Computed values

compound & symmetry & case & functional & result & measured \\
\hline
PbSi9 (lead silicide) & I-4, tetragonal & - & GLLB-SC & direction-averaged hole mass mh (harmonic mean) 0.227 mₑ & - \\
Lu2FeCoC2 (lutetium iron cobalt carbide) & Pmmm, orthorhombic & biaxially strained by +2.4% in the (100) plane & r²SCAN & spin polarisation near the Fermi level -8.34 %; maximum site-projected spin moment 1.894 μ_B & - \\
As & C2/m, monoclinic & - & PBE+D3(BJ) & average volume per atom 19.5 Å³ per atom & As (R-3m): volume 21.30 Å³/atom (4 K, diffraction) \\
ordered MoSe1.5Te0.5 & P3m1, trigonal & - & PBE+D3(BJ) & formation energy from the elements -0.56 eV per atom & - \\